DFT results

Pt₅AlP (space group P4/mmm, No. 123), neutral Pt_{Al} center, 28-atom cell, from the pure elements
functional: PET-OMat-S (machine-learned potential)
defect formation energy: 3.04 eV

Rb5H4Cl (space group I4/mmm), (001) surface, 12.4 Å film
functional: r2SCAN
ionization potential (IP): 3.77 eV

InGaNAs (space group P3m1), (11-20) surface, 3.6 Å film
functional: PBEsol
ionization potential (IP): 5.17 eV

Hf₃Si₃N₈ (space group R3, No. 146), Ge_{N} center (next to 2 Si), 1 in 16
functional: MACE-MPA-0+D3(BJ) (machine-learned potential)
substitution energy: 3.88 eV

chalcopyrite magnesium silicon arsenide, Ge_{As} center, 1 in 16
functional: optB88-vdW
total magnetization of the cell: 0.997 Bohr magnetons
maximum local spin moment: 0.244 Bohr magnetons

MgCdZn₄O₆ (space group P3m1, No. 156), neutral v_{Zn} center (site 2 of 4), 36-atom cell, from the pure elements
functional: PBEsol
remark: doubtful: it includes the strain energy of another functional's geometry
defect formation energy: 5.32 eV

TaNbO5 (space group Pm), neutral O vacancy (next to 2 Ta), 28-atom cell
functional: r2SCAN
remark: doubtful: the moment doesn't fit the electron count, so bands are partly filled on this k-mesh
total magnetization of the cell: 0.566 Bohr magnetons
maximum local spin moment: 0.043 Bohr magnetons

LaIn₂ScO₆ (space group R3, No. 146)
functional: PBEsol
V/N: 13.3 Å³/atom

TaZrTi₂Si₄ (space group Pm, No. 6)
functional: WC
DOS within ~0.4 eV of E_F: 0.417 states/eV per atom

Ni₂B (dinickel boride) (space group I4/mcm, No. 140), (101)-oriented surface, 8.1 Å film
functional: PBEsol
DOS within ~0.2 eV of E_F: 0.637 states/eV per atom

ScInO3 (space group R3c), (11-20) surface, 5.4 Å film
functional: r2SCAN
electron affinity (EA): 4.22 eV

TiCr₂Si₆ (space group C222, No. 21)
functional: PBE
unit-cell parameter a: 4.586 Å
b: 7.857 Å
lattice constant c: 6.353 Å
theoretical density: 4.648 g cm⁻³
mean distance to the closest neighbouring atom: 2.476 Å
minimum atomic pair distance r_min: 2.463 Å

B₆PN₅ (space group P31m, No. 157)
functional: PBE
E_form: -0.95 eV per atom

Sr₂WCrO₆ (space group P4/mmm, No. 123)
functional: SCAN
V/N: 12.1 Å³/atom

inverse Heusler Mn₂CoAl (110), 4.0 Å film
functional: SCAN
maximum local spin moment: 3.996 Bohr magnetons

MnFeNi (space group I4mm, No. 107)
functional: MEAM (force field)
remark: not the ground state
Voigt–Reuss–Hill shear modulus: 54.01 GPa
Hill-averaged Young's modulus: 145.8 GPa
C11: 263.8 GPa
C12: 83.84 GPa
C13: 136.6 GPa
C33: 211.0 GPa
measured: MnFeNi (alloy, Fm-3m): shear modulus 76.1 GPa (293 K)